{"compound": "TiWCP", "space_group": "R3m", "method": "PBE", "computed band gap [eV]": 0.0}
{"compound": "Sn2ZrPtS4Se4", "system": "sheet", "method": "PBEsol", "computed band gap [eV]": 0.6}
{"compound": "scheelite-type ZrSiO4(001)", "system": "7.8 Å thick layer", "method": "PBEsol", "computed band gap [eV]": 4.1, "lab value": "bulk ZrSiO4 (I41/amd): band gap = 7.1 eV (estimate from synchrotron-excited luminescence spectra)"}
{"compound": "LaYO3", "space_group": "P3m1", "system": "(11-20) surface, 9.5 Å film", "method": "HSE06@PBE", "computed band gap [eV]": 4.2}
{"compound": "GaAlN2", "space_group": "P3m1", "method": "HSE06@PBE", "computed band gap [eV]": 4.0}
{"compound": "hexagonal close-packed Zn(0001)", "system": "9.8 Å thick layer", "method": "PBE", "computed band gap [eV]": 0.0, "lab value": "bulk Zn (P63/mmc): band gap = 0 eV (a metal, no gap)"}
{"compound": "GeSiC2", "space_group": "R3m", "system": "(11-20) surface, 7.9 Å film", "method": "PBE", "computed band gap [eV]": 0.0}
{"compound": "strontium arsenide (Sr3As4)", "space_group": "No. 43", "system": "(010) face, 13.3 Å thick layer", "method": "r2SCAN", "computed band gap [eV]": 0.9}